Simulation summary

Formula & Symmetry & Method & Cell volume per atom [Å^3/atom] & observed \\
\hline
LiCu3O2 & Pccm & hybrid DFT (HSE06) & 11.3 & - \\
K$_3$P$_{11}$ & R32 & r²SCAN+rVV10 & 29.5 & K3P11 (Pbcn): volume = 26.83 Å³/atom (diffraction) \\
Nb$_2$SiS & P$\bar{6}$m2 & DFT (r2SCAN) & 16.2 & - \\
Cu$_2$AlBSe$_4$ & I$\bar{4}$2m & hybrid DFT (HSE06) & 19.4 & - \\
KPdH$_2$ & P4/mmm & DFT (r2SCAN) & 14.1 & - \\
RbAuCl$_3$ & C2/m & optB86b-vdW & 28.8 & - \\
RbLiSiF$_6$ & P6$_3$mc & DFT (r2SCAN) & 13.7 & - \\
SrAs$_2$O$_6$ & P$\bar{3}$1m & r²SCAN+rVV10 & 12.3 & - \\
MgHSCl & Pmn2$_1$ & DFT (r2SCAN) & 17.5 & - \\
Na$_2$BaSnS$_4$ & I$\bar{4}$2m & r²SCAN+rVV10 & 26.1 & - \\
NaCa3Ag2P3 & Amm2 & DFT (r2SCAN) & 20.7 & - \\
Rh$_2$FeIn & Fm$\bar{3}$m & DFT (r2SCAN) & 14.9 & - \\